Calculated properties

MACE-MPA-0 (machine-learned potential) run on ordered HfNiGe₀.₅Si₀.₅ (Pmn2₁, #31) finished: shear modulus (Hill average) = 82.13 GPa, Young's modulus (Hill average) = 210.4 GPa, Poisson's ratio (Hill average) = 0.281, longitudinal speed of sound in a polycrystal = 5.066 km/s, transverse speed of sound in a polycrystal = 2.796 km/s, elastic Debye temperature = 374.9 K
SevenNet-0 (machine-learned potential) run on Fe2Pt3AuNi2 (Pmm2) finished: shear modulus (Hill average) = 51.91 GPa, Young's modulus (Hill average) = 141.9 GPa, Poisson's ratio (Hill average) = 0.366, longitudinal speed of sound in a polycrystal = 4.018 km/s, transverse speed of sound in a polycrystal = 1.845 km/s, elastic Debye temperature = 258.3 K
revPBE run on 6H-SiC (P63mc), started as P63mc finished: shear modulus (Hill average) = 189.0 GPa, Young's modulus (Hill average) = 436.5 GPa, elastic constant C11 = 485.2 GPa, elastic constant C12 = 101.2 GPa, elastic constant C13 = 47.95 GPa [measured: shear modulus = 183 GPa (α (mainly 6H), ceramic, pressureless sintered with B, residual graphite, density 3.163 g/cm3, ultrasonic wave speeds), Young's modulus = 410 GPa (α (mainly 6H), ceramic, 99.3% dense, sintered with 3700 ppm B, minor graphite), C11 = 501 GPa (6H), C12 = 92 GPa (6H, 300 K, ultrasonic resonance), C13 = 52 GPa (6H)]
MACE-MPA-0 (machine-learned potential) run on LaYbTi2O6 (P4/mmm) finished: shear modulus (Hill average) = 80.59 GPa, Young's modulus (Hill average) = 210.9 GPa, elastic constant C11 = 333.7 GPa, elastic constant C12 = 112.7 GPa, elastic constant C13 = 111.7 GPa, elastic constant C33 = 315.3 GPa
PET-OMat-S (machine-learned potential) run on HfZr₂VN₄ (C2/m, #12) finished: shear modulus (Hill average) = 127.4 GPa, Young's modulus (Hill average) = 324.3 GPa, Poisson's ratio (Hill average) = 0.273, longitudinal speed of sound in a polycrystal = 6.892 km/s, transverse speed of sound in a polycrystal = 3.853 km/s, elastic Debye temperature = 568.8 K
SevenNet-l3i5 (machine-learned potential) run on ordered MgSn₀.₅Si₀.₅O₃ (Cm, #8) finished: shear modulus (Hill average) = 42.85 GPa, Young's modulus (Hill average) = 110.0 GPa, Poisson's ratio (Hill average) = 0.284, longitudinal speed of sound in a polycrystal = 5.963 km/s, transverse speed of sound in a polycrystal = 3.276 km/s, elastic Debye temperature = 473.3 K
MACE-MPA-0 (machine-learned potential) run on LuYO3 (P3m1) finished: shear modulus (Hill average) = 49.00 GPa, Young's modulus (Hill average) = 133.0 GPa, elastic constant C11 = 263.8 GPa, elastic constant C12 = 148.3 GPa, elastic constant C13 = 104.1 GPa, elastic constant C33 = 191.8 GPa
rigid-ion Morse (force field) run on BaCaSn2O6 (Amm2) finished: shear modulus (Hill average) = 86.61 GPa, Young's modulus (Hill average) = 215.6 GPa, Poisson's ratio (Hill average) = 0.244, longitudinal speed of sound in a polycrystal = 6.375 km/s, transverse speed of sound in a polycrystal = 3.708 km/s, elastic Debye temperature = 514.8 K
PET-OMat-S (machine-learned potential) run on Eu3PBi (P-6m2) finished: shear modulus (Hill average) = 5.30 GPa, Young's modulus (Hill average) = 14.93 GPa, elastic constant C11 = 34.61 GPa, elastic constant C12 = 32.51 GPa, elastic constant C13 = 13.48 GPa, elastic constant C33 = 57.42 GPa
PET-OMAD-S+D3(BJ) (machine-learned potential) run on ordered In₀.₂₅Ga₀.₇₅Sb₀.₂₅As₀.₇₅ (Pmm2, #25) finished: shear modulus (Hill average) = 29.48 GPa, Young's modulus (Hill average) = 76.15 GPa
SevenNet-0 (machine-learned potential) run on Li2VNiS4 (C2/m) finished: shear modulus (Hill average) = 15.90 GPa, Young's modulus (Hill average) = 43.14 GPa
DFT (PBE) run on Ca2RuH6 (Fm-3m) finished: shear modulus (Hill average) = 41.15 GPa, Young's modulus (Hill average) = 99.61 GPa, elastic constant C11 = 123.0 GPa, elastic constant C12 = 24.50 GPa, elastic constant C44 = 36.49 GPa
SevenNet-l3i5 (machine-learned potential) run on PtNi₃Pd₂Si₂ (Pm, #6) finished: shear modulus (Hill average) = 48.28 GPa, Young's modulus (Hill average) = 133.0 GPa
SevenNet-l3i5 (machine-learned potential) run on SrCaHf2O6 (Imm2) finished: shear modulus (Hill average) = 86.29 GPa, Young's modulus (Hill average) = 219.3 GPa, Poisson's ratio (Hill average) = 0.271, longitudinal speed of sound in a polycrystal = 6.199 km/s, transverse speed of sound in a polycrystal = 3.476 km/s, elastic Debye temperature = 483.7 K
PET-OMAD-S (machine-learned potential) run on ordered Ta₀.₅Nb₀.₅N (Imm2, #44) finished: shear modulus (Hill average) = 193.9 GPa, Young's modulus (Hill average) = 479.8 GPa, Poisson's ratio (Hill average) = 0.237, longitudinal speed of sound in a polycrystal = 6.923 km/s, transverse speed of sound in a polycrystal = 4.064 km/s, elastic Debye temperature = 609.2 K
DFT (r2SCAN) run on alpha-quartz silicon dioxide finished: shear modulus (Hill average) = 43.56 GPa, Young's modulus (Hill average) = 94.43 GPa, elastic constant C11 = 85.69 GPa, elastic constant C12 = 8.73 GPa, elastic constant C13 = 11.89 GPa [measured: shear modulus = 29.47 GPa (quartz, single crystal, effective shear modulus of the quartz crystal microbalance plate, not an isotropic average), Young's modulus = 76 GPa (quartz, single crystal, whisker, along whisker axis), C11 = 86.74 GPa (quartz, single crystal, 298 K), C12 = 6.99 GPa (α-quartz, single crystal, 298 K), C13 = 11.91 GPa (quartz, single crystal, constant electric field)]
DFT (PBE) run on SnSrHf2O6 (P4/mmm), at 3 GPa finished: shear modulus (Hill average) = 93.19 GPa, Young's modulus (Hill average) = 238.1 GPa, elastic constant C11 = 355.5 GPa, elastic constant C12 = 89.86 GPa, elastic constant C13 = 88.46 GPa
MACE-MPA-0 (machine-learned potential) run on Pt₆GeSi₂ (P31m, #157) finished: shear modulus (Hill average) = 40.36 GPa, Young's modulus (Hill average) = 112.7 GPa, Poisson's ratio (Hill average) = 0.396, longitudinal speed of sound in a polycrystal = 3.860 km/s, transverse speed of sound in a polycrystal = 1.603 km/s, elastic Debye temperature = 217.7 K
DFT (PBE) run on magnesium gallate (R3m, #160) finished: shear modulus (Hill average) = 78.09 GPa, Young's modulus (Hill average) = 201.8 GPa, energy relative to the Imma structure = 20.49 meV/atom, Poisson's ratio (Hill average) = 0.292, longitudinal speed of sound in a polycrystal = 7.247 km/s
SevenNet-l3i5 (machine-learned potential) run on Li₄In₂PbSn (R3̄m, #166) finished: shear modulus (Hill average) = 8.78 GPa, Young's modulus (Hill average) = 24.00 GPa, elastic constant C11 = 42.76 GPa, elastic constant C12 = 23.71 GPa, elastic constant C13 = 22.89 GPa, elastic constant C33 = 46.23 GPa
PET-OMat-S (machine-learned potential) run on Sn₅C₃ (P4̄3m, #215) finished: shear modulus (Hill average) = 37.06 GPa, Young's modulus (Hill average) = 95.94 GPa, elastic constant C11 = 116.2 GPa, elastic constant C12 = 58.53 GPa, elastic constant C44 = 43.85 GPa
DFT (PBE) run on gallium(III) nitride finished: shear modulus (Hill average) = 104.4 GPa, Young's modulus (Hill average) = 260.1 GPa, elastic constant C11 = 323.0 GPa, elastic constant C12 = 111.1 GPa, elastic constant C13 = 77.75 GPa [measured: shear modulus = 121 GPa (wurtzite, single crystal, indentation), Young's modulus = 320 GPa, C11 = 390 GPa (wurtzite), C12 = 145 GPa (single crystal, 300 K), C13 = 110 GPa (wurtzite, 298 K)]
MACE-MPA-0 (machine-learned potential) run on Pt₂CdCoO₄ (P2/m, #10) finished: shear modulus (Hill average) = 53.51 GPa, Young's modulus (Hill average) = 141.1 GPa
PET-OMat-S (machine-learned potential) run on Lu₃Mn₃Ga₂Si (P6̄, #174) finished: shear modulus (Hill average) = 45.56 GPa, Young's modulus (Hill average) = 114.8 GPa, elastic constant C11 = 124.6 GPa, elastic constant C12 = 44.86 GPa, elastic constant C13 = 65.88 GPa, elastic constant C33 = 117.0 GPa